Calculated properties

According to PET-OMAD-S (machine-learned potential), ordered Rb₀.₅K₀.₅Cl (R3̄m) has a volume of 33 Å³ per atom.
At the PBEsol+DMFT level, ordered Ti₀.₅Hf₀.₅Ir (P4/mmm) (at the lattice parameters of ScHfIr₂) shows a largest lasting moment of a d shell in the paramagnet of 0.134 μB, a largest instantaneous moment of a d shell of 1.550 μB and a mass enhancement of the quasiparticles of 1.063.
At the PET-OMat-S (machine-learned potential) level, MoCo₈ (I4/mmm) shows an elastic constant C44 of 141.5 GPa, a Poisson's ratio (Hill average) of 0.270, a longitudinal speed of sound in a polycrystal of 5.709 km/s, a transverse speed of sound in a polycrystal of 3.205 km/s and an elastic Debye temperature of 474.4 K.
According to PBEsol, CsRbP₂F₈ (C2) (at the lattice parameters of CsRbAs₂F₈) has a calculated band gap of 4.6 eV.
According to r2SCAN, TiNbVBi (I4/mmm) has a density of states within about 0.2 eV of the Fermi level of 0.712 states/eV per atom.
At the PET-MAD-S 1.6 (machine-learned potential) level, W₂TiSiC₄ (P3m1) (+2% (0001) biaxial strain) shows a volume of 12 Å³ per atom.
According to rev-vdW-DF2, SnZrSe₄ (I4̄) has a volume of 31 Å³ per atom.
At the r2SCAN+SOC level, L10 FePt (P4/mmm) shows a density of states within about 0.2 eV of the Fermi level of 0.622 states/eV per atom, a largest spin moment on one atom of 3.233 μB and a largest orbital moment on one atom, in size of 0.060 μB. In experiments on FePt (P4/mmm), the ordered moment is 2.8 μB (for Fe, by neutron diffraction, on a bulk sample).
At the vdW-DF-cx level, ordered RhCd₀.₅Hg₁.₅ (Cmmm) (-1.5% [010] uniaxial strain) shows a calculated band gap of 0.0 eV.
At the PBEsol level, ordered In₀.₅Al₀.₅S (C2/c) (remark: without LO-TO splitting) shows a highest zone-center phonon frequency of 493 cm⁻¹.
At the WC level, fluorite-type PtIn₂ (remark: without LO-TO splitting) shows a highest zone-center phonon frequency of 136 cm⁻¹.
At the N12 level, scandium antimonide (ScSb) (P6₃/mmc) (external pressure of 1 GPa) shows a density of states within about 0.2 eV of the Fermi level of 0.273 states/eV per atom and a mean Fermi velocity of 5.284 10⁵ m/s.